crystal & space group & system & method & remark & result & experiment \\
\hline
W2V2SSe7 & P3m1 & - & HISS & - & largest atomic spin magnetic moment 1.265 μB & - \\
MgMo$_{2}$Se$_{4}$ & Fd$\bar{3}$m & - & HSE & not the ground state & largest atomic spin magnetic moment 2.501 μB & - \\
AgCr$_{2}$BiF$_{8}$ & I422 & - & GGA-PBEsol & - & largest atomic spin magnetic moment 3.169 μB & - \\
iron(III) niobate & F222 & - & GGA-PBEsol & - & largest atomic spin magnetic moment 3.602 μB & - \\
Sc$_{3}$TiIn$_{4}$ & I4/mmm & - & r²SCAN & doubtful: two programs disagree under PBEsol & largest atomic spin magnetic moment 1.414 μB & - \\
Li$_{3}$UO$_{4}$ & I4/mmm & +1% strain applied along the [100] axis & GGA-PBEsol & - & largest atomic spin magnetic moment 0.781 μB; total energy per atom referenced to zero strain 0.634 meV/atom; uniaxial tensile stress (negative in compression) 1.993 GPa & - \\
scheelite-type gadolinium vanadate & - & - & HSE & - & largest atomic spin magnetic moment 6.956 μB & - \\
NaLaVO$_{4}$ & P4/nmm & - & HSE12 & not the ground state & largest atomic spin magnetic moment 0.774 μB & - \\
copper metavanadate & P$\bar{1}$ & -1% strain applied along the [001] axis & HSE & - & largest atomic spin magnetic moment 0.768 μB; total energy per atom referenced to zero strain 0.271 meV/atom; uniaxial tensile stress (negative in compression) -0.574 GPa & unstrained CuV2O6 (triclinic, P-1): ordered moment 0.72 μB (for Cu, 0 K, powder neutron diffraction with NMR extrapolation) \\
KGdTe$_{2}$ & R$\bar{3}$m & -0.8% strain applied along the [0001] axis & r2SCAN0 & - & largest atomic spin magnetic moment 6.855 μB & - \\
MnCd$_{3}$Se$_{4}$ & P$\bar{4}$2m & - & r2SCAN+rVV10 & - & largest atomic spin magnetic moment 4.442 μB & - \\
R-phase bismuth ferrite & - & -1.5% strain applied along the [0001] axis & PBEsol+U & - & largest atomic spin magnetic moment 4.267 μB & unstrained BiFeO3 (rhombohedrally distorted perovskite, R3c): ordered moment 4.11 μB (single crystal, for Fe) \\
manganese telluride & Cmc2$_{1}$ & biaxial ε$_{∥}$ = +2.4%, (100) plane & AM05+U & - & largest atomic spin magnetic moment 4.468 μB & unstrained MnTe (NiAs type, P63/mmc): ordered moment 5 μB (for Mn) \\
Cs$_{2}$PuBrCl$_{5}$ & Cm & - & TM & - & largest atomic spin magnetic moment 4.293 μB & - \\
CoC$_{2}$N$_{2}$S$_{2}$ & C2/m & at 2 GPa & revTPSS & - & largest atomic spin magnetic moment 1.768 μB & CoC2N2S2 (C2/m) at ambient pressure: ordered moment 3.02 μB (for Co, 1.5 K, neutron powder diffraction) \\
ScFeO3 & Amm2 & on the lattice of TiFeO3 & mBEEF & - & largest atomic spin magnetic moment 4.085 μB & unstrained ScFeO3 (R3c): ordered moment 3.71 μB (for Fe, roughly, at 5 K) \\
MgFe$_{2}$O$_{3}$ & C2/m & - & r2SCAN+rVV10 & not the ground state & largest atomic spin magnetic moment 3.488 μB & - \\
Ce$_{3}$Tl$_{3}$Se$_{2}$STe$_{3}$ & Cm & - & r²SCAN & doubtful: the cell isn't fully relaxed & largest atomic spin magnetic moment 1.009 μB & - \\
NiPtF6 & R-3 & -0.75% biaxial strain in the (10-10) plane & B1WC & - & largest atomic spin magnetic moment 1.756 μB & - \\
NiGaO$_{3}$ & P6$_{3}$/mmc & biaxial ε$_{∥}$ = +1%, (11$\bar{2}$0) plane & HSEsol & - & largest atomic spin magnetic moment 0.942 μB; total energy per atom referenced to zero strain -55.22 meV/atom; mean biaxial stress (tension positive) -4.730 GPa & - \\
Sr$_{2}$Mn$_{2}$OS$_{2}$F$_{2}$ & I4/mmm & - & r²SCAN & - & largest atomic spin magnetic moment 4.106 μB & - \\
Ba2OsBiO6 & R-3 & at 6 GPa & mBEEF & not the ground state & largest atomic spin magnetic moment 2.088 μB & - \\
BaCo2F6 & P-31m & +2.4% uniaxial strain along [11-20] & MS-B86bl & - & largest atomic spin magnetic moment 2.760 μB & - \\
ScV3O4Br4 & Fmm2 & - & r2SCAN+D3(BJ)-ATM & - & largest atomic spin magnetic moment 1.654 μB; ΔH$_{mix}$ relative to ScOBr (Pmmn) and VOBr (Pmmn) 5.790 meV/atom & - \\